First-principles data

Within r²SCAN+D3(BJ)-ATM, MgZn3Se4 (Cc) is found to have a hole effective mass (harmonic mean over directions) of 0.371 mₑ and a relative energy taking the Cm atomic ordering with 42% unlike-species pairs as zero of -1.233 meV atom⁻¹.
GaMnCo2 (Pm-3m) was studied in PET-OMat-S (machine-learned potential), where its transverse elastic wave velocity in the polycrystal equals 3.115 km s⁻¹ and its Debye temperature from elastic constants equals 456.0 K. Experimentally, GaMnCo2 (L21 full Heusler, Fm-3m) has a Debye temperature of 360 K (single crystal, calorimetric, specific heat).
Within PBEsol, Sr3N2 (C2/m) (-1.5% uniaxial deformation along [100]) is found to have a volume per atom of 21 Å³ per atom.
Within r2SCAN, Zr3SnPb2O9 (P4/mmm) (keeping the Pb2SnTi3O9 lattice) is found to have a hole effective mass (harmonic mean over directions) of 0.420 mₑ.
ZrAl4GeS10 (Amm2) (+1% (100) biaxial strain) was studied in GLLB-SC, where its hole effective mass (harmonic mean over directions) equals 0.585 mₑ.
InCuAg2 (P3m1) (under an applied pressure of 4 GPa) was studied in r2SCAN, where its mean Fermi velocity ⟨v_F⟩ equals 11.27 10⁵ m/s.
Within r2SCAN, ordered ZnS0.25Se0.75 (Amm2) is found to have a hole effective mass (harmonic mean over directions) of 0.307 mₑ.
RbTe (Pbam) was studied in PBEsol, where its computed band-gap energy equals 0.8 eV.
Within HSE06, V2Sr2O7 (C2/m) is found to have a computed band-gap energy of 5.0 eV. When V2Sr2O7 (P-1) is measured, the band gap is 2.97 eV (powder, UV-visible absorption edge).
Within B3LYP, Ag2ZnSiSSe3 (Cm) (-2.4% biaxial strain in the (001) plane) is found to have a computed band-gap energy of 2.3 eV.
Ni3PdZr3P4 (Pm) (keeping the Zr3PdNi3As4 lattice) was studied in r2SCAN, where its average nearest-neighbor distance equals 2.467 Å and its mean first-shell distance at the P site equals 2.594 Å.
Within WC, NbFeGe2 (Pmmn) (FM configuration) is found to have a volume per atom of 15 Å³ per atom.
BiInK2I6 (R3) was studied in r2SCAN, where its CBM effective mass equals 0.36 mₑ.
Within r²SCAN+D3(BJ), WNb2S4Se2 (P-6m2) is found to have a volume per atom of 20 Å³ per atom.
BiCaBaF (P4/nmm) was studied in PBEsol, where its volume per atom equals 30 Å³ per atom.
Zn4CdMgO6 (P3) was studied in r2SCAN (remark: doubtful: it includes the strain energy of another functional's geometry), where its formation energy per atom equals -1.8 eV per atom.
Within MACE-MPA-0 (machine-learned potential), Mg3Zn3S2Se4 (Cm) is found to have a lowest Γ-point phonon frequency excluding acoustic modes (imaginary reported as negative) of 51.33 cm-1.
Within r2SCAN, Al2NiMn (P4/mmm) is found to have a total magnetic moment per atom of 0.7 μB/atom. Measurements on Ni0.5Mn0.5Al (alloy, Pm-3m) find a saturation moment per atom of 0.385 μB (4 K, vibrating sample magnetometry).
C6H5IN2 (P-1) was studied in DSH, where its computed band-gap energy equals 3.4 eV.
Within PET-MAD-S 1.6+D3(BJ) (machine-learned potential), ZrS3 (P2_1/m) is found to have a volume per atom of 21 Å³ per atom.
LiK2P (Cmcm) was studied in r2SCAN (remark: without LO-TO splitting), where its top zone-centre optical mode equals 534 cm-1.
Within r2SCAN, PdFeBaP2 (F222) is found to have a volume per atom of 20 Å³ per atom.
Within mBEEF, Au4SnGeSb2 (P2/m) is found to have a DOS near E_F (about ±0.4 eV) of 0.402 states/eV per atom.
Within HSE06+D3, ZrSnSSe3 (P2_1/m) is found to have a computed band-gap energy of 1.3 eV.